Compound & Space group & System & expt. & Theory & Remark & V/N [Å3/atom] \\
\hline
PuRh₃ & Pm3̄m & - & volume = 16.11 Å³/atom (diffraction) & PBEsol & - & 15.2 \\
Fe₉O₁₀ & P1̄ & - & - & PBEsol & not the ground state & 9.8 \\
AlLa₂O₆Sc & I4/m & - & - & r2SCAN & - & 12.0 \\
cubic perovskite KTO & - & (110) plane strained biaxially by -1% & unstrained KTaO3 (Pm-3m): volume = 12.69 Å³/atom (298 K, diffraction) & HSE06 & - & 12.5 \\
Ni3GeS4 & Pc & - & - & r2SCAN & - & 16.3 \\
AlCo & Pnma & - & - & HSE06 & - & 11.5 \\
N₁₂P₆SZn₄ & I4̄3m & - & - & PET-OMAD-S+D3(BJ) (machine-learned potential) & - & 11.7 \\
Cu₈Ge & I4/mmm & - & - & r2SCAN & - & 11.9 \\
CGaRe₂ & P6₃/mmc & P = 10 GPa & - & PBEsol & - & 11.9 \\